GGA-PBE predicts that Lu2HgCd (I4/mmm) has an average volume per atom of 24.6 Å^3/atom.
PET-MAD-S 1.6 (machine-learned potential) gives LaCd4 (Fmmm) an average volume per atom of 25.0 Å^3/atom.
Measurements on Ti6BSi2 (P-62m) find a volume of 14.86 Å³/atom (diffraction). r²SCAN predicts that Ti6BSi2 (P-62m) has an average volume per atom of 14.6 Å^3/atom.
When CaF2 (Fm-3m) is measured, the volume is 13.50 Å³/atom (100 K, diffraction). GGA-PBEsol gives fluorite calcium fluoride an average volume per atom of 13.3 Å^3/atom.